Simulation summary

formula, symmetry, case, theory, remark, result, measured
GaCuAsCl, I2_12_12_1, (100) in-plane biaxial strain of -1.6%, r2SCAN, -, calculated bandgap energy 0.58 eV, -
MoSeTe, P-3m1, -, PBE0@PBE, -, calculated bandgap energy 1.52 eV, -
Nb2CSi, R-3m, -, PET-MAD-S 1.6 (machine-learned potential), -, enthalpy of formation -0.52 eV per atom, -
RuHfBa2O6, P4/mmm, -, HSE03, "not the ground state; doubtful: the k-mesh, or the interpolation on it, may be too coarse", largest on-site spin moment 1.551 μB, -
Na3LiFeO3, Cc, -, PBE+U, -, volume per atom 14.1 A^3/atom, -
SnSi3C4, Amm2, -, HSE06@PBE, -, calculated E_g^dir 2.108 eV, -
GeSi5, Pmma, -, PBE, -, hole effective mass (harmonic mean over directions) 0.196 m₀, -
SiGe, P6_3/mmc, -2.4% strain applied along the [11-20] axis, GFN1-xTB (tight binding), -, volume per atom 22.9 A^3/atom, -
MnCdO2, R-3m, P = 15 GPa, PBE, doubtful, electronic density of states near the Fermi level (within about 0.2 eV) 0.164 states/eV per atom; spin polarization near the Fermi level 84.12 %, -
indium(I) bromide, Pm-3m, -, HSE06, -, calculated E_g^dir 1.671 eV, "InBr (Cmcm): smallest direct gap = 2.33 eV (2 K, polarised reflection)"
HfSiC2, P6_3mc, (0001) in-plane biaxial strain of +0.5%, PET-OMAD-S (machine-learned potential), -, volume per atom 13.1 A^3/atom, -
ReMo3S8, Pmm2, "(010) in-plane biaxial strain of -4.5%, no out-of-plane cell relaxation", PBE+D3(BJ), -, average nearest-neighbor distance 2.373 Å; distance from molybdenum to the closest atom in its first coordination shell 2.370 Å; maximum distance from Mo to its first-shell neighbors 2.401 Å, -